Simulation summary

| Crystal | Space group | System | Functional | Remark | Result | expt. |
|---|---|---|---|---|---|---|
| BaSb2 | P6/mmm, #191 | - | TPSS | - | wavenumber of the lowest-lying optical phonon at the Brillouin zone centre (negative if imaginary) -63.43 cm^-1 | - |
| IrO3V | R3c, #161 | - | PBE+rVV10L | not the ground state; doubtful: the gap is so narrow that the bands may be inverted | hole effective mass (harmonic mean over directions) 3.740 m_0 | - |
| Cd3Ga2O8Sn | Cm, #8 | +2.4% biaxial strain in the (001) plane, other dimensions held | PBE+D3(BJ) | - | average electron effective mass 0.14 m_0 | - |
| CdZnGa4O8 | F-43m | -3.6% biaxial strain in the (110) plane, other dimensions held | SevenNet-l3i5 (machine-learned potential) | - | ΔE vs. the undeformed cell 37.43 meV atom⁻¹; mean in-plane normal stress in the tension-positive convention -15.78 GPa | - |
| cubic PbTiO3 | Pm-3m | - | PET-OMat-S+D3(BJ) (machine-learned potential) | without LO-TO splitting | highest Γ-point phonon frequency 480 cm^-1 | PbTiO3 (tetragonal, P4mm): highest zone-centre phonon 794 cm⁻¹ (single crystal, A1(LO3) mode, Raman) |
| Al3AsSb2 | I-4m2 | - | PET-OMAD-S (machine-learned potential) | without LO-TO splitting | highest Γ-point phonon frequency 343 cm^-1 | - |
| AlRu3SiY | P6_3/mmc, #194 | - | MACE-MPA-0 (machine-learned potential) | - | shear modulus (VRH average) 52.70 GPa; VRH Young's modulus 142.4 GPa; elastic stiffness c11 204.6 GPa; elastic stiffness c12 109.8 GPa; elastic stiffness c13 146.4 GPa; elastic stiffness c33 242.6 GPa | - |
| Bi2SbSe3 | P-3m1 | - | r²SCAN | - | N(E) within ~0.2 eV of E_F 0.550 states/eV per atom | - |
| NbO2 | Pbcn | on the lattice of TiO2 | PBEsol | - | mean nearest-neighbor separation 1.942 angstrom; mean distance d_avg of the 6 nearest atoms from the Nb site 1.982 angstrom | - |
| delafossite CuN2Ta | R-3m, #166 | - | r²SCAN | - | volume per atom 12 Å³ per atom | volume 12.38 Å³/atom (293 K, diffraction) |
| Ba5Ge3H | I4/mcm, #140 | - | PBE+D3(BJ) | - | wavenumber of the lowest-lying optical phonon at the Brillouin zone centre (negative if imaginary) 22.11 cm^-1 | - |
| Ge2O8PbSi | C2, #5 | - | MACE-MPA-0 (machine-learned potential) | - | E_f -1.8 eV atom⁻¹ | - |
| BiO6Pb2Sc | Pmm2, #25 | - | revTPSS | doubtful: the gap is so narrow that the bands may be crossed or inverted | calculated smallest direct gap 0.100 eV | - |
| PdCoGaAl | P4mm | at 4 GPa | PBEsol | - | N(E) within ~0.2 eV of E_F 0.457 states/eV per atom; mean Fermi speed 5.205 10⁵ m/s; electron spin polarization in an energy window around E_F 13.41 %; largest local magnetic moment (spin contribution) 0.460 μ_B | - |
| ZrMoN2 | P-3m1 | - | SevenNet-l3i5 (machine-learned potential) | - | E_f -0.8 eV atom⁻¹ | - |
| Mo2NbTa | P4/mmm, #123 | - | PET-OMAD-S (machine-learned potential) | without LO-TO splitting | highest Γ-point phonon frequency 244 cm^-1 | - |